Experiment gives the (110) surface of Mo (Im-3m) a work function of 4.95 eV ((110) face). We ran DFT (PBEsol) on the (110) surface of Mo (Im-3m) (20.1 Å film) and found that its work function is 4.65 eV.